| crystal | space group | functional | result | experiment |
|---|---|---|---|---|
| Ba2Nb5O9 | P4/mmm | r2SCAN | average linear coefficient of thermal expansion (CTE) at 100 K 3.5 ppm/K; average linear coefficient of thermal expansion (CTE) at 200 K 5.9 ppm/K; average linear coefficient of thermal expansion (CTE) at room temperature 7.2 ppm/K; average linear coefficient of thermal expansion (CTE) at 400 K 7.8 ppm/K; average linear coefficient of thermal expansion (CTE) at 500 K 8.1 ppm/K; average linear coefficient of thermal expansion (CTE) at 700 K 8.4 ppm/K | - |
| CuInCr4Se8 | F-43m | r2SCAN | average linear coefficient of thermal expansion (CTE) at 100 K 5.9 ppm/K; average linear coefficient of thermal expansion (CTE) at 200 K 9.0 ppm/K; average linear coefficient of thermal expansion (CTE) at room temperature 9.8 ppm/K; average linear coefficient of thermal expansion (CTE) at 400 K 10.1 ppm/K; average linear coefficient of thermal expansion (CTE) at 500 K 10.3 ppm/K; average linear coefficient of thermal expansion (CTE) at 700 K 10.4 ppm/K | - |
| Cr3AlB4 | Pmmm | r2SCAN | average linear coefficient of thermal expansion (CTE) at 1000 K 8.8 ppm/K; average linear coefficient of thermal expansion (CTE) at 1300 K 8.8 ppm/K | - |
| Sr2Bi | I4/mmm | r2SCAN+rVV10 | average linear coefficient of thermal expansion (CTE) at 100 K 17.0 ppm/K; average linear coefficient of thermal expansion (CTE) at 200 K 18.5 ppm/K; average linear coefficient of thermal expansion (CTE) at room temperature 18.8 ppm/K; average linear coefficient of thermal expansion (CTE) at 400 K 18.8 ppm/K; average linear coefficient of thermal expansion (CTE) at 500 K 18.9 ppm/K; average linear coefficient of thermal expansion (CTE) at 700 K 18.9 ppm/K | - |
| boron carbide (B13C2) | - | r2SCAN | average linear coefficient of thermal expansion (CTE) at 100 K 0.0 ppm/K; average linear coefficient of thermal expansion (CTE) at 200 K 0.8 ppm/K; average linear coefficient of thermal expansion (CTE) at room temperature 2.3 ppm/K; average linear coefficient of thermal expansion (CTE) at 400 K 3.5 ppm/K; average linear coefficient of thermal expansion (CTE) at 500 K 4.4 ppm/K; average linear coefficient of thermal expansion (CTE) at 700 K 5.3 ppm/K | linear thermal expansion coefficient = 4.76 10⁻⁶/K (in the basal plane, 293 to 708 K, X-ray diffraction) |
| ordered In0.75Ga0.25P | P-43m | r2SCAN | average linear coefficient of thermal expansion (CTE) at 1000 K 6.1 ppm/K; average linear coefficient of thermal expansion (CTE) at 1300 K 6.1 ppm/K | - |
| Ti5Ge3O | P6_3/mcm | r2SCAN | average linear coefficient of thermal expansion (CTE) at 1000 K 11.6 ppm/K | - |
| 1T-PtS2 | - | r2SCAN+rVV10 | average linear coefficient of thermal expansion (CTE) at 100 K 7.2 ppm/K; average linear coefficient of thermal expansion (CTE) at 200 K 9.9 ppm/K; average linear coefficient of thermal expansion (CTE) at room temperature 11.0 ppm/K; average linear coefficient of thermal expansion (CTE) at 400 K 11.4 ppm/K; average linear coefficient of thermal expansion (CTE) at 500 K 11.6 ppm/K | linear thermal expansion coefficient = 2.3 10⁻⁶/K (Cd(OH)2 type, powder, along a, 293 to 835 K, high-temperature X-ray diffraction) |
| Ti7SiN8 | Fm-3m | r2SCAN | average linear coefficient of thermal expansion (CTE) at 100 K 2.9 ppm/K; average linear coefficient of thermal expansion (CTE) at 200 K 6.5 ppm/K; average linear coefficient of thermal expansion (CTE) at room temperature 8.4 ppm/K; average linear coefficient of thermal expansion (CTE) at 400 K 9.4 ppm/K; average linear coefficient of thermal expansion (CTE) at 500 K 10.0 ppm/K; average linear coefficient of thermal expansion (CTE) at 700 K 10.6 ppm/K | - |
| Ni | - | r2SCAN | average linear coefficient of thermal expansion (CTE) at 100 K 5.7 ppm/K; average linear coefficient of thermal expansion (CTE) at 200 K 9.7 ppm/K; average linear coefficient of thermal expansion (CTE) at room temperature 10.9 ppm/K; average linear coefficient of thermal expansion (CTE) at 400 K 11.4 ppm/K; average linear coefficient of thermal expansion (CTE) at 500 K 11.6 ppm/K; average linear coefficient of thermal expansion (CTE) at 700 K 11.9 ppm/K | linear thermal expansion coefficient = 13.3 10⁻⁶/K (>99% purity) |
| VP4 | C2/c | r2SCAN | average linear coefficient of thermal expansion (CTE) at 100 K 2.6 ppm/K; average linear coefficient of thermal expansion (CTE) at 200 K 6.3 ppm/K; average linear coefficient of thermal expansion (CTE) at room temperature 7.9 ppm/K; average linear coefficient of thermal expansion (CTE) at 400 K 8.6 ppm/K; average linear coefficient of thermal expansion (CTE) at 500 K 8.9 ppm/K; average linear coefficient of thermal expansion (CTE) at 700 K 9.2 ppm/K | - |
| Lu6IrO12 | R-3 | r2SCAN | average linear coefficient of thermal expansion (CTE) at 1000 K 9.3 ppm/K; average linear coefficient of thermal expansion (CTE) at 1300 K 9.4 ppm/K | - |
| SrCuAs | P6_3/mmc | r2SCAN | average linear coefficient of thermal expansion (CTE) at 100 K 10.9 ppm/K; average linear coefficient of thermal expansion (CTE) at 200 K 13.9 ppm/K; average linear coefficient of thermal expansion (CTE) at room temperature 14.6 ppm/K; average linear coefficient of thermal expansion (CTE) at 400 K 14.8 ppm/K; average linear coefficient of thermal expansion (CTE) at 500 K 14.9 ppm/K; average linear coefficient of thermal expansion (CTE) at 700 K 15.1 ppm/K | - |
| YAu2Si2 | I4/mmm | r2SCAN | average linear coefficient of thermal expansion (CTE) at 100 K 10.9 ppm/K; average linear coefficient of thermal expansion (CTE) at 200 K 13.6 ppm/K; average linear coefficient of thermal expansion (CTE) at room temperature 14.5 ppm/K; average linear coefficient of thermal expansion (CTE) at 400 K 14.8 ppm/K; average linear coefficient of thermal expansion (CTE) at 500 K 15.0 ppm/K; average linear coefficient of thermal expansion (CTE) at 700 K 15.2 ppm/K | - |
| chalcopyrite CdSnP2 | - | r2SCAN+rVV10 | average linear coefficient of thermal expansion (CTE) at 1000 K 5.5 ppm/K; average linear coefficient of thermal expansion (CTE) at 1300 K 5.6 ppm/K | - |
| Hf3Ge2 | P4/mbm | r2SCAN | average linear coefficient of thermal expansion (CTE) at 100 K 5.7 ppm/K; average linear coefficient of thermal expansion (CTE) at 200 K 7.6 ppm/K; average linear coefficient of thermal expansion (CTE) at room temperature 8.0 ppm/K; average linear coefficient of thermal expansion (CTE) at 400 K 8.2 ppm/K; average linear coefficient of thermal expansion (CTE) at 500 K 8.3 ppm/K; average linear coefficient of thermal expansion (CTE) at 700 K 8.4 ppm/K | - |